In3GaSe2S2 (P3m1) by PET-OMat-S+D3(BJ) (machine-learned potential) => average volume per atom 26.6 Å3/atom
InCuO (Cmme) by PBE => average volume per atom 18.8 Å3/atom
orthorhombic Ga$_2$InP$_3$ (Imm2), +2% biaxial strain parallel to (001) by PBEsol => average volume per atom 22.2 Å3/atom
rock-salt TlBr (Fm$\bar{3}$m) by PBE => average volume per atom 38.6 Å3/atom; vs observed: TlBr (Pm-3m): volume 31.52 Å³/atom (diffraction)